With PET-OMat-S (machine-learned potential), we obtain for ordered In0.25Ga0.75P (P-4m2, No. 115) a formation energy of -0.4 eV/atom.

With DFT (PBEsol), we obtain for RuO2 (P4_2/mnm, No. 136) a formation energy of -1.1 eV/atom. Experimentally, it has a formation enthalpy of -305 kJ/mol (tetragonal, 298 K).

Calculations on AsB3N4 (P-43m, No. 215) with PET-OMat-S (machine-learned potential) yield a formation energy of 0.0 eV/atom.

With MACE-MPA-0 (machine-learned potential), we obtain for CdPbO3 (R-3c, No. 167) a formation energy of -0.9 eV/atom.

With DFT-LDA, we obtain for Heusler YAu2In (Fm-3m, No. 225) a formation energy of -0.8 eV/atom.

With RPBE, we obtain for Hf2ZrTiN4 (I-4m2, No. 119) a formation energy of -1.5 eV/atom.

With DFT (PBEsol), we obtain for Sc2InN3 (P-3m1, No. 164) a formation energy of -1.3 eV/atom.

With DFT-LDA, we obtain for ScY2AlN4 (Cmmm, No. 65) a formation energy of -1.8 eV/atom.

Calculations on YRh3C (Pm-3m, No. 221) with PET-OMAD-S (machine-learned potential) yield a formation energy of -0.5 eV/atom.

Calculations on CaMgSi2O6 (R-3, No. 148) with DFT (PBE) yield a formation energy of -2.7 eV/atom. Experimentally, CaMgSi2O6 (diopside, C2/c) has a formation enthalpy of -3206.2 kJ/mol (298 K).

Calculations on ordered Ta0.5Nb0.5Ru (P4/mmm, No. 123) with DFT-LDA yield a formation energy of -0.3 eV/atom.

With PET-OMat-S (machine-learned potential), we obtain for WMoSi (F-43m) a formation energy of 0.5 eV/atom.

Calculations on InAuAgSb (P3m1, No. 156) with DFT (PBEsol) yield a formation energy of -0.1 eV/atom.

With r2SCAN meta-GGA, we obtain for SnP3 (R-3m, No. 166) a formation energy of 0.0 eV/atom.

Calculations on WVC2 (P-6m2) with RPBE (remark: doubtful: it includes the strain energy of another functional's geometry) yield a formation energy of -0.2 eV/atom.

With DFT-LDA, we obtain for LiTlGe (F-43m, No. 216) a formation energy of -0.1 eV/atom.

With r²SCAN+D3(BJ), we obtain for CsRb2I3 (P-3m1, No. 164) a formation energy of -1.9 eV/atom.

With DFT (PBE), we obtain for ordered InP0.5Sb0.5 (R3m, No. 160) a formation energy of -0.1 eV/atom.

Calculations on NbSiC2 (P-4m2) with DFT (PBE) yield a formation energy of 0.2 eV/atom.

With SCAN, we obtain for AlB2-type TiB2 (P6/mmm) a formation energy of -1.1 eV/atom. In the lab, it shows a formation enthalpy of -323.9 kJ/mol.

Calculations on RbCaAs (P4/nmm, No. 129) with DFT (PBEsol) yield a formation energy of -0.8 eV/atom.

With SevenNet-l3i5 (machine-learned potential), we obtain for CaGaO (P4/nmm) a formation energy of -1.8 eV/atom.

With DFT (PBEsol), we obtain for Sb3AlP4 (P-4m2, No. 115) a formation energy of 0.2 eV/atom.

Calculations on ZrWTi2Ge4 (I-4m2) with PET-MAD-S 1.6 (machine-learned potential) yield a formation energy of -0.2 eV/atom.